{"formula": "MnTi2SnO6", "sg": "R3", "xc": "r2SCAN", "net magnetic moment μ [μB/atom]": 0.5}
{"formula": "Ni3P", "sg": "P63/mmc", "measured": "Ni3P (I-4): band gap 0 eV (a metal, no gap)", "xc": "PBEsol", "calculated energy band gap [eV]": 0.0}
{"formula": "Hg2GeSe4", "sg": "I-4", "xc": "PET-OMAD-S (machine-learned potential)", "E_f [eV per atom]": -0.2}
{"formula": "LiRu3Si2", "sg": "P6/mmm", "case": "fixed YRu3Si2 cell", "xc": "SCAN", "average DOS within approximately ±0.2 eV of the Fermi level [states/eV per atom]": 0.681, "spin polarization near the Fermi level [%]": -29.48, "maximum local spin moment [Bohr magnetons]": 0.771}
{"formula": "Ni3Cr", "sg": "I4/mmm", "xc": "PBEsol", "remark": "not the ground state", "net magnetic moment μ [μB/atom]": 0.3}
{"formula": "body-centered cubic Mo", "xc": "LDA", "average DOS within approximately ±0.2 eV of the Fermi level [states/eV per atom]": 0.622, "Fermi velocity averaged over the Fermi surface [10⁵ m/s]": 8.169}
{"formula": "CsMn2P2", "sg": "I4/mmm", "case": "(001)-plane biaxial strain: +1.6%", "measured": "unstrained CsMn2P2 (I4/mmm): volume 23.87 Å³/atom (diffraction)", "xc": "PBEsol", "average volume per atom [A^3/atom]": 21}
{"formula": "LiNa2CuSe2", "sg": "P-6m2", "xc": "PBEsol", "average volume per atom [A^3/atom]": 20}
{"formula": "θ-TaN", "case": "uniaxial strain ε = +2.4% along [1-100]", "measured": "unstrained TaN (P-6m2): volume 10.78 Å³/atom (diffraction)", "xc": "vdW-DF", "average volume per atom [A^3/atom]": 11}
{"formula": "ordered Sn0.2Si0.8C", "sg": "P3m1", "xc": "HSE06+D3(BJ)", "calculated direct gap Eg,dir [eV]": 3.133}
{"formula": "NiB", "sg": "Pnma", "xc": "PBEsol", "average DOS within approximately ±0.2 eV of the Fermi level [states/eV per atom]": 0.401}
{"formula": "NiAs-type PtSn", "case": "uniaxial strain ε = +2% along [11-20]", "measured": "unstrained PtSn (P63/mmc): volume 19.81 Å³/atom (diffraction)", "xc": "PET-OMat-S (machine-learned potential)", "average volume per atom [A^3/atom]": 21}